Simulation summary

## NaSi2BO6 in C2
r²SCAN results
density: 3.55 g cm⁻³
energy relative to competing phases: 158 meV atom⁻¹
E$_{coh}$: 6.02 eV/atom

## hexagonal lutetium iridium aluminum silicide (Lu$_{3}$IrAl$_{3}$Si$_{2}$) in P-62m
GGA-PBE results
density: 8.55 g cm⁻³
energy relative to competing phases: -51 meV atom⁻¹
E$_{coh}$: 5.21 eV/atom
density of states at the Fermi energy: 0.26 per eV per atom

## BiGaO3 in R-3
r²SCAN results
density: 7.01 g cm⁻³
energy relative to competing phases: 66 meV atom⁻¹
E$_{coh}$: 4.36 eV/atom

## hexagonal B$_{2}$Co$_{3}$PTa$_{3}$ in P-62m
r²SCAN results
magnetic moment per atom: 0.21 μB/atom

## triclinic Cu$_{3}$F$_{2}$Mn$_{2}$O$_{4}$ in P-1
r²SCAN+rVV10 results
magnetic moment per atom: 0.00 μB/atom

## trippkeite (As$_{2}$CuO$_{4}$)
r²SCAN results
theoretical band gap E$_{g}$: 1.63 eV

## orthorhombic CLi$_{2}$O$_{3}$ in C222$_{1}$
PBE0 results
magnetic moment per atom: 0.00 μB/atom

## YNi2P2 in I4/mmm
r²SCAN results
magnetic moment per atom: 0.00 μB/atom

## orthorhombic scandium manganese cobalt silicide (ScMnCo$_{2}$Si$_{2}$) in Pmn2$_{1}$
r²SCAN results
heat of formation: -0.59 eV/atom

## tetragonal rubidium sodium copper selenide (RbNa$_{2}$CuSe$_{2}$) in I4/mmm
r²SCAN+rVV10 results
heat of formation: -0.98 eV/atom

## triclinic FKO$_{5}$P$_{2}$ in P1
HSE results
theoretical minimum direct band gap: 7.01 eV

## monoclinic BrCl$_{3}$O$_{4}$Si$_{3}$ in C2
DD-r²SCANH with spin-orbit coupling results
theoretical band gap E$_{g}$: 9.76 eV

## Ta2Fe3Al in P63/mmc
r²SCAN results
largest local moment: 2.16 μ_B
spontaneous magnetization: 0.00 T
modulus of the electron spin polarization P(E$_{F}$): 0.0 %
energetic preference for ferromagnetism over the lowest-lying alternative ordering: -21 meV per magnetic atom

## hexagonal LaRh$_{2}$Ga intermetallic in P6$_{3}$/mmc
r²SCAN results
theoretical band gap E$_{g}$: 0.00 eV

## hexagonal cesium vanadium bismuth arsenide (CsV$_{3}$Bi$_{4}$As) in P6/mmm
the learned potential PET-OMATPES, at its own relaxed structure and not DFT's results
average atomic volume at the MLIP-relaxed geometry: 29.39 Å^3/atom
formation energy after relaxation with a machine-learned potential only: -0.218 eV/atom
energy above hull after MLIP-only relaxation: 146 meV atom⁻¹

## rhombohedral beryllium boride (BeB) in R-3m
GGA-PBE results
mean atomic volume: 7.0 Å^3/atom

## tetragonal calcium lanthanum telluride (CaLa$_{2}$Te$_{4}$) in I-42d
HSE results
theoretical minimum direct band gap: 1.85 eV

## orthorhombic O$_{2}$Se in Pmc2$_{1}$
r²SCAN+rVV10 results
heat of formation: -0.70 eV/atom
experimental value: O2Se (P42/mbc): formation enthalpy = -225.1 kJ/mol (298 K)

## RbLa2TaO6 in P-31m
HSE results
theoretical minimum direct band gap: 4.88 eV
density: 4.75 g cm⁻³

## tetragonal sodium magnesium arsenide (NaMgAs) in P4/nmm
HSE results
theoretical minimum direct band gap: 1.78 eV

## monoclinic Br$_{2}$Cs$_{5}$F$_{11}$Zr$_{2}$ in C2/m
r²SCAN results
magnetic moment per atom: 0.00 μB/atom

## KTa(PO4)2 in R-3
r²SCAN results
G: 24 GPa
Young's modulus (Y): 50 GPa

## orthorhombic silver copper sulfide (AgCuS) in Pnma
r²SCAN results
G: 18 GPa
Young's modulus (Y): 48 GPa

## tetragonal sodium manganese oxide (NaMnO$_{2}$) in I4$_{1}$/amd
r²SCANh results
mean atomic volume: 10.2 Å^3/atom
experimental value: NaMnO2 (C2/m): volume = 10.70 Å³/atom (diffraction)

## tetragonal rubidium aluminum fluoride (RbAl$_{2}$F$_{7}$) in P4/mmm
r²SCAN results
heat of formation: -3.69 eV/atom

## orthorhombic lithium calcium germanide (Li$_{2}$CaGe) in Pnma
HSE results
theoretical band gap E$_{g}$: 0.00 eV

## Ba3Ni2O4(PO4)2 in P-3m1
r²SCAN+U results
remark: the magnetic order is undecided
largest local moment: 0.54 μ_B
spontaneous magnetization: 0.02 T
modulus of the electron spin polarization P(E$_{F}$): 58 %

## cubic cesium potassium yttrium fluoride (Cs$_{2}$KYF$_{6}$) in Fm-3m
HSE results
theoretical band gap E$_{g}$: 8.76 eV

## filled skutterudite CeFe4P12 in Im-3, compare: mixture
RPBE against the same mixture results
energy above the competing-phase mixture (RPBE): -60 meV atom⁻¹

## Li3MnN2 in Ibam
r²SCAN results
heat of formation: -0.60 eV/atom

## cubic Cl$_{4}$S in I-43m
PBE+D3 results
mean atomic volume: 26.3 Å^3/atom

## tetragonal RuPd$_{2}$Be$_{2}$ intermetallic in I4/mmm
r²SCAN results
bulk modulus: 194 GPa